Calculated properties

Within r²SCAN+D4, monoclinic W2O5Cl2 (C2/m) is found to have a cell volume per atom of 17.2 Å³/atom. tetragonal DyNi2Sb2 (P4/nmm) was studied in r2SCAN, where its cell volume per atom equals 19.1 Å³/atom. rhombohedral PbMo6Se8 (R-3) was studied in r²SCAN+rVV10, where its cell volume per atom equals 21.1 Å³/atom. tetragonal Zr2Ni2SnSb (P-4m2) was studied in r2SCAN, where its cell volume per atom equals 19.0 Å³/atom. orthorhombic Ba2(PO4)I (Pbcm) was studied in r2SCAN, where its cell volume per atom equals 20.0 Å³/atom. MoSi2-type FeAl2 (I4/mmm) was studied in r2SCAN, where its cell volume per atom equals 12.7 Å³/atom. Within optB86b-vdW, rhombohedral Sc2SiI2 (R-3m) is found to have a cell volume per atom of 27.6 Å³/atom. hexagonal Mg3Ir (P63cm) was studied in r2SCAN, where its cell volume per atom equals 18.3 Å³/atom. Experiment gives Mg3Ir (P63/mmc) a volume of 18.43 Å³/atom (diffraction). tetragonal SiS2 was studied in r2SCAN, where its cell volume per atom equals 22.4 Å³/atom. Experimentally, SiS2 (I-42d) has a volume of 21.34 Å³/atom (diffraction). Within r2SCAN, cubic KBaAs (F-43m) is found to have a cell volume per atom of 39.6 Å³/atom. Within r2SCAN, orthorhombic GdPd (Cmcm) is found to have a cell volume per atom of 22.9 Å³/atom. In experiments on GdPd (Cmcm), the volume is 22.41 Å³/atom (diffraction). Within r2SCAN, orthorhombic Tm2AlSi2 (Immm) is found to have a cell volume per atom of 19.4 Å³/atom. Experiment gives it a volume of 19.32 Å³/atom (diffraction). defect chalcopyrite HgIn2Se4 was studied in r2SCAN, where its cell volume per atom equals 29.4 Å³/atom. Experimentally, it has a volume of 28.00 Å³/atom (diffraction). half-Heusler HfPdSn was studied in r²SCAN+rVV10, where its cell volume per atom equals 20.9 Å³/atom. Measurements on it find a volume of 20.83 Å³/atom (diffraction). cubic Th3Co3Sb4 (I-43d) was studied in r²SCAN+rVV10, where its cell volume per atom equals 22.1 Å³/atom. Experiment gives Th3Co3Sb4 (I-43d) a volume of 21.93 Å³/atom (diffraction). Within r2SCAN, cubic KNb3O3 (Pm-3m) is found to have a cell volume per atom of 12.9 Å³/atom. Ba3In(BO3)3 (R-3) was studied in r2SCAN, where its cell volume per atom equals 13.9 Å³/atom. tetragonal CeB2C2 (P4/mbm) was studied in r²SCAN+rVV10, where its cell volume per atom equals 10.9 Å³/atom. Experimentally, it has a volume of 11.19 Å³/atom (diffraction). Within PBEsol, Ti6Sn5 (P63/mmc) is found to have a cell volume per atom of 18.8 Å³/atom. In the lab, it shows a volume of 19.16 Å³/atom (diffraction). cubic LiGaGe (F-43m) was studied in r²SCAN+rVV10, where its cell volume per atom equals 17.4 Å³/atom. In the lab, LiGaGe (P63mc) shows a volume of 17.07 Å³/atom (diffraction). hexagonal LaTeF (P-6m2) was studied in r2SCAN, where its cell volume per atom equals 24.4 Å³/atom. Within r2SCAN, Gd5Ni3 (P63/mcm) is found to have a cell volume per atom of 23.2 Å³/atom. orthorhombic ThSF2 (Pmmn) was studied in r2SCAN, where its cell volume per atom equals 16.3 Å³/atom. Within r²SCAN+rVV10, Li3OI (Pm-3m) is found to have a cell volume per atom of 13.9 Å³/atom. Within r²SCAN+rVV10, LaTaO2F4 (P21/m) is found to have a cell volume per atom of 13.8 Å³/atom. Within rev-vdW-DF2, trigonal CaTiCl6 (P312) is found to have a cell volume per atom of 26.9 Å³/atom. rhombohedral Nb2CCl2 (R-3m) was studied in rev-vdW-DF2, where its cell volume per atom equals 16.7 Å³/atom. monoclinic AlWN3 (Cc) was studied in r2SCAN, where its cell volume per atom equals 16.0 Å³/atom. monoclinic CdP2H6I2 (P21/c) was studied in r²SCAN+rVV10, where its cell volume per atom equals 19.6 Å³/atom. tetragonal CmNiSi3 (I4mm) was studied in r2SCAN, where its cell volume per atom equals 15.9 Å³/atom. orthorhombic CoAsS (Pmn21) was studied in r²SCAN+rVV10, where its cell volume per atom equals 14.6 Å³/atom. In the lab, CoAsS (Pca21) shows a volume of 14.49 Å³/atom (diffraction). Within r2SCAN, trigonal LiMgInF6 (P312) is found to have a cell volume per atom of 11.8 Å³/atom.